DFT results

## Ge3As2Se6 (R-3m)
hybrid DFT (HSE06) results
calculated energy gap: 0.6 eV

## spinel CdIn2O4 (Fd-3m)
hybrid DFT (HSE06) results
calculated energy gap: 2.6 eV

## potassium gold antimonide (K3Au3Sb2) (R-3m)
hybrid DFT (HSE06) results
calculated energy gap: 1.4 eV

## Au2BrCl3 (P-1)
hybrid DFT (HSE06) results
calculated energy gap: 0.3 eV

## tetragonal spinel copper(II) chromite
HSE06+D3 results
calculated energy gap: 2.3 eV

## indium aluminum antimonide (InAl3Sb4) (P-43m)
G0W0 with spin-orbit coupling results
calculated energy gap: 1.5 eV

## Li2O6TeTi (Pnn2)
DFT (r2SCAN) results
calculated energy gap: 3.0 eV
measured: band gap 3.67 eV

## B20 iron monosilicide
hybrid DFT (HSE06) results
calculated energy gap: 0.0 eV
measured: band gap 0.07 eV (cubic B20, single crystal, infrared reflectivity)